Calculated properties

We ran MACE-MPA-0 (machine-learned potential) on Pt₂Pd₃Ge₂Sn₃ in P3m1 (at 6 GPa) and found that its V/N is 19 Å³ per atom.
We ran PET-OMAD-S (machine-learned potential) on TiPtSi2 in Pm (+2% uniaxial strain along [100]) and found that its V/N is 15 Å³ per atom.
When In₂GaN₃ in Cm (+1.2% uniaxial strain along [001]) is calculated with PET-MAD-S 1.6+D3(BJ) (machine-learned potential), the V/N is 14 Å³ per atom.
We ran MACE-MPA-0 (machine-learned potential) on ZrMoRu₂N₂ in P4mm and found that its V/N is 13 Å³ per atom.
When FeB-type TiSi in Pnma (+1% uniaxial strain along [010]) is calculated with DFT-LDA, the V/N is 14 Å³ per atom.
When Ge9Si in R3m (+1.2% biaxial strain in the (0001) plane) is calculated with Tersoff (force field), the V/N is 23 Å³ per atom.
When Cd₄ZnSe₄Te in R3m (-1% uniaxial strain along [0001]) is calculated with MACE-MPA-0+D3(BJ) (machine-learned potential), the V/N is 29 Å³ per atom.
When Pd in Fm-3m (at 7.5 GPa) is calculated with PET-MAD-S 1.6 (machine-learned potential), the V/N is 14 Å³ per atom. As measured, Pd (Fm-3m) at ambient pressure has a volume of 14.71 Å³/atom (diffraction).
We ran DFT (PBE) on AuTe₂I in Pmma and found that its V/N is 32 Å³ per atom. When it is measured, the volume is 30.24 Å³/atom (diffraction).
When Y2Sc2InGa2N7 in Imm2 (+2% biaxial strain in the (010) plane) is calculated with DFT (PBEsol), the V/N is 12 Å³ per atom.
We ran PET-MAD-S 1.6 (machine-learned potential) on Ca₃H₂I₄ in I4/mmm (at 3 GPa) and found that its V/N is 33 Å³ per atom.
We ran DFT (PBE) on HfTi₃Si₄ in Pm and found that its V/N is 16 Å³ per atom.
When NaLaRu₂O₆ in Imm2 is calculated with DFT (r2SCAN), the V/N is 12 Å³ per atom.
We ran DFT (PBEsol) on InGa₂N₃ in Cmc2₁ (-1% uniaxial strain along [100]) and found that its V/N is 13 Å³ per atom.
We ran PET-MAD-S 1.6 (machine-learned potential) on In₇N₄P₃ in R3m and found that its V/N is 19 Å³ per atom.
We ran DFT (PBE) on YAuO₂ in P6₃/mmc and found that its V/N is 17 Å³ per atom.